Calculated properties

DFT-LDA gives Co₃FeNi (R3m, #160) a magnetic moment of 1.57 μB per atom. GGA-PBE predicts that rock-salt EuS (+1.6% [111] uniaxial strain, lateral dimensions fixed) has a magnetic moment of 3.48 μB per atom. In experiments on unstrained EuS (Fm-3m), the saturation moment per atom is 3.45 μB. r²SCAN+rVV10 predicts that CoIrSi (Pm, #6) has a magnetic moment of 0.40 μB per atom. GGA-PBEsol predicts that Cu₃KS₄V (P-43m, #215) has a magnetic moment of 0.11 μB per atom. SCAN predicts that CrNdO₃ (Pm-3m, #221) has a magnetic moment of 0.00 μB per atom. r²SCAN gives CrNa₈O₆ (P6₃cm, #185) a magnetic moment of 0.13 μB per atom. GGA-PBE gives Ca2VPtO6 (C2/m) a magnetic moment of 0.10 μB per atom. RPBE gives post-perovskite CaIrO₃ (ε_biax = -1% in the (001) plane) a magnetic moment of 0.10 μB per atom. In experiments on unstrained CaIrO3 (Cmcm), the saturation moment per atom is 0.008 μB (polycrystal, 5 K, SQUID magnetometry). GGA-PBE gives a free-standing 2D crystal of HfS₄V (under an in-plane biaxial strain of +1%) a magnetic moment of 0.17 μB per atom. r²SCAN gives Er2Si2O7 (C2/m) a magnetic moment of 0.55 μB per atom. GGA-PBEsol predicts that Gd2CuO4 (I4/mmm) (-1% uniaxial strain along [110]) has a magnetic moment of 2.00 μB per atom. GGA-PBEsol gives Bi₂FeO₆Ti (C2/m, #12) (remark: doubtful) a magnetic moment of 0.15 μB per atom.